First-principles data

We ran BEEF-vdW on hexagonal MnCoGe (space group #194) and found that its density of states within about 0.4 eV of the Fermi level is 0.827 states/eV per atom, its spin polarisation near the Fermi level is -20.38 % and its largest spin moment on one atom is 2.982 μB. Experimentally, MnCoGe (P63/mmc) has an ordered moment of 2.4 μB (hexagonal Ni2In-type, for Mn, NMR). When Cd substituting for Mg in MgFePd6 (space group P4/mmm) (1 in 4) is calculated with HSE, the density of states within about 0.4 eV of the Fermi level is 0.466 states/eV per atom, the spin polarisation near the Fermi level is -39.14 %, the net spin moment of the cell is 19.98 μB and the largest spin moment on one atom is 3.827 μB. When La_Ti in TiN (1 in 27) is calculated with M06-SX, the density of states within about 0.4 eV of the Fermi level is 0.255 states/eV per atom. We ran mBEEF on Hf2NbSnS8 (space group #10) and found that its density of states within about 0.4 eV of the Fermi level is 0.269 states/eV per atom. We ran GGA-PBEsol on Co_Sc× in ScCoBN (space group #129) (32-atom cell) and found that its density of states within about 0.4 eV of the Fermi level is 0.451 states/eV per atom, its spin polarisation near the Fermi level is -4.42 % and its largest spin moment on one atom is 2.100 μB. We ran HSE on Sc2ZrGa2 (space group #127) and found that its density of states within about 0.4 eV of the Fermi level is 0.873 states/eV per atom. We ran HSE on ZrPd3Ge3Si (space group Pm) and found that its density of states within about 0.4 eV of the Fermi level is 0.366 states/eV per atom. When V_Se× in Sc2GeSe (space group #166) (28-atom cell) is calculated with GGA-PBEsol, the density of states within about 0.4 eV of the Fermi level is 0.407 states/eV per atom. When Sb_P in EuAgP (space group #194) (1 in 8) is calculated with GGA-PBEsol, the density of states within about 0.4 eV of the Fermi level is 2.275 states/eV per atom, the spin polarisation near the Fermi level is 97.20 %, the net spin moment of the cell is 56 μB and the largest spin moment on one atom is 6.822 μB. We ran PBEsol+SOC on Mn_Ni in CuNiIrS4 (space group #74) (1 in 4) and found that its density of states within about 0.4 eV of the Fermi level is 0.475 states/eV per atom, its net spin moment of the cell is 2.66 μB, its largest spin moment on one atom is 2.617 μB and its largest orbital moment on one atom, in size is 0.013 μB. When Hf2AgCu (space group #99) is calculated with OFR2, the density of states within about 0.4 eV of the Fermi level is 0.519 states/eV per atom. When a neutral S interstitial in TaW3S7Te (space group P3m1) (36-atom cell) is calculated with DFT-LDA (remark: doubtful: the cells may differ in a second way, such as a distortion that only some of them made, so their differences needn't come from the stated change), the density of states within about 0.4 eV of the Fermi level is 0.223 states/eV per atom. We ran HSE on Ir7In (space group #225) and found that its density of states within about 0.4 eV of the Fermi level is 0.538 states/eV per atom. We ran r²SCAN on As_Ge (next to 1 Ga and 2 Ge) in Ca3Ga2Ge4 (space group #12) (1 in 12) and found that its density of states within about 0.4 eV of the Fermi level is 0.225 states/eV per atom. When RuCu3Al4 (space group P4/mmm) is calculated with vdW-DF-cx, the density of states within about 0.4 eV of the Fermi level is 0.343 states/eV per atom. When P_C (next to 3 Mo and 3 Zr) in Zr2TiMoC4 (space group #160) (1 in 16) is calculated with HSE (remark: doubtful: the cell, or its vacuum, may be too small for this result), the density of states within about 0.4 eV of the Fermi level is 0.143 states/eV per atom. When Ag_Rh in RhP3 (space group #204) (1 in 8) is calculated with DFT-LDA, the density of states within about 0.4 eV of the Fermi level is 0.191 states/eV per atom. When Si_Ga in Sc3Ga (space group #221) (25% Si) is calculated with vdW-DF3-opt1, the density of states within about 0.4 eV of the Fermi level is 1.337 states/eV per atom. We ran GGA-PBEsol on V_La× in antiperovskite La3InN (40-atom cell) and found that its density of states within about 0.4 eV of the Fermi level is 0.622 states/eV per atom. When Mo_Te× (site 2 of 4) in TaMo3S4Te4 (space group #6) (24-atom cell) is calculated with r²SCAN, the density of states within about 0.4 eV of the Fermi level is 0.159 states/eV per atom. When Si_Ti× in HfTiMoSi6 (space group #3) (36-atom cell) is calculated with r²SCAN, the density of states within about 0.4 eV of the Fermi level is 0.298 states/eV per atom. When VMo3Ge8 (space group #71) is calculated with MS2, the density of states within about 0.4 eV of the Fermi level is 0.321 states/eV per atom. When CaZnSi (space group #194) is calculated with r²SCAN, the density of states within about 0.4 eV of the Fermi level is 0.237 states/eV per atom. We ran HSE on Ti3GeN2 (space group #194) and found that its density of states within about 0.4 eV of the Fermi level is 0.325 states/eV per atom.